{"compound": "Pd3Sn2Ge", "space_group": "Pnma", "method": "r2SCAN", "E_form [eV/atom]": -0.5}
{"compound": "Sn6NiPr2", "space_group": "Cmmm", "method": "r2SCAN", "volume [Å³ per atom]": 26}
{"compound": "Be2B7N7Te2", "space_group": "P3", "method": "r2SCAN", "net magnetic moment μ [μ_B/atom]": 0.0}
{"compound": "Cu11IrNi14Co18 (0001)", "space_group": "R3m", "method": "r2SCAN", "remark": "on the first side of (0001), next to Cu", "dissociative chemisorption energy of CH4 with fragments on neighbouring sites at the r²SCAN level [eV]": 0.79}
{"compound": "trizinc dinitride", "space_group": "P63mc", "observed": "Zn3N2 (cubic, Ia-3): band gap 1.23 eV (film)", "method": "HSE06", "calculated smallest direct gap [eV]": 0.58}
{"compound": "Zr4PbC3Bi", "space_group": "P3m1", "method": "r²SCAN+rVV10", "volume [Å³ per atom]": 18}
{"compound": "Cu2Y2O5", "space_group": "Pnma", "method": "HSE06", "calculated smallest direct gap [eV]": 2.69, "crystal density [g cm⁻³]": 5.14, "formation energy ΔE_cp relative to the most competing phases [meV/atom]": 30}
{"compound": "Zr6Mg2N9", "space_group": "C2/m", "system": "compare: mixture", "method": "BEEF-vdW against the same mixture relaxed again", "BEEF-vdW energy relative to the mixture of competing phases [meV/atom]": 22}
{"compound": "barium molybdate(VI)", "space_group": "Pna21", "method": "r²SCAN+U", "shear modulus [GPa]": 17, "modulus of elasticity [GPa]": 46}
{"compound": "KB5C (111)", "space_group": "P4mm", "method": "r2SCAN", "remark": "may be polar", "surface energy σ [J/m²]": 1.9}
{"compound": "ordered Ga1.125Al0.875O3", "space_group": "R3", "method": "r2SCAN", "E_form [eV/atom]": -2.6}
{"compound": "W2Zr3Si3C (11-22)", "space_group": "P63/mcm", "method": "r2SCAN", "workfunction [eV]": 3.9}
{"compound": "BiAg32O16N15S8", "space_group": "P1", "method": "r²SCANh", "volume [Å³ per atom]": 16}
{"compound": "Mo7Nb2C6O2N2 (0001)", "space_group": "P-3m1", "method": "r2SCAN", "surface energy σ [J/m²]": 0.0}
{"compound": "ScSn2", "space_group": "P6222", "system": "(10-10) surface", "method": "r2SCAN", "workfunction [eV]": 3.7}
{"compound": "Ni3Ir2Zn4GeSb", "space_group": "Cmmm", "method": "r2SCAN", "formation energy ΔE_cp relative to the most competing phases [meV/atom]": 131, "DOS(E_F) [per eV per atom]": 0.33}
{"compound": "VTi2AlO6", "space_group": "R3", "method": "r2SCAN", "volume [Å³ per atom]": 10}
{"compound": "CdCa3SrO5", "space_group": "Cm", "method": "HSE06", "calculated smallest direct gap [eV]": 4.42}
{"compound": "ReMoON3H2", "space_group": "Pm", "method": "r²SCAN+rVV10", "volume [Å³ per atom]": 9}
{"compound": "Co3W2Ge (21-30)", "space_group": "P63/mmc", "system": "spin-paired calculation", "method": "PBEsol", "surface energy σ [J/m²]": 3.0}
{"compound": "LuB3C3", "space_group": "P-62m", "method": "r²SCANh", "calculated smallest direct gap [eV]": 1.52, "calculated band gap including spin-orbit coupling [eV]": 0.89, "crystal density [g cm⁻³]": 5.29, "formation energy ΔE_cp relative to the most competing phases [meV/atom]": 38}
{"compound": "BaBi6O4(PO4)4", "space_group": "P-1", "method": "HSE06", "calculated band gap [eV]": 4.9}
{"compound": "ordered LuIn0.125Al0.875O3", "space_group": "P-1", "method": "r2SCAN", "net magnetic moment μ [μ_B/atom]": 0.0}
{"compound": "Pt5HfSi (113)", "space_group": "P4/mmm", "method": "r2SCAN", "workfunction [eV]": 4.9}